rev-vdW-DF2 predicts that trigonal Sn$_{2}$Si$_{4}$C$_{5}$Ge [P3m1] has an a-axis length of 3.167 Å, a c lattice constant of 19.32 Å, a crystallographic density D$_{x}$ of 4.771 g cm⁻³ and a mean nearest-neighbor separation of 1.999 Å.
PBE+U gives orthorhombic Bi$_{3}$Cr$_{2}$MnO$_{9}$ [Cmc2$_{1}$] an a-axis length of 11.28 Å, a b of 6.254 Å and a c lattice constant of 12.10 Å.
r²SCAN gives ZrTiTa2Si2 [Amm2] (at 6 GPa) an a-axis length of 4.429 Å, a b of 3.629 Å, a c lattice constant of 12.16 Å, a crystallographic density D$_{x}$ of 9.466 g cm⁻³, a mean nearest-neighbor separation of 2.583 Å and a min. Si–1NN distance of 2.526 Å.
r²SCAN gives YBCO (YBa2Cu3O7) (-1% biaxial strain in the (001) plane) an a-axis length of 3.773 Å, a b of 3.834 Å, a c lattice constant of 11.74 Å, a crystallographic density D$_{x}$ of 6.512 g cm⁻³, a mean nearest-neighbor separation of 2.059 Å and a min. O–1NN distance of 1.854 Å. Experiment gives YBa2Cu3O7 (Pmmm) a = 3.819, b = 3.883, c = 11.669 Å (295 K, on the paper's own axes). Experiment gives unstrained YBa2Cu3O7 (Pmmm) a density of 6.3 g/cm³.